DFT results

- pyrite cobalt disulfide: PBE0 theoretical band gap 0.87 eV; vs expt.: band gap 0 eV (a metal, no gap)
- CsCl-type ScCu: r²SCAN lattice constant a 3.239 Å; vs expt.: a = 3.256 Å (diffraction)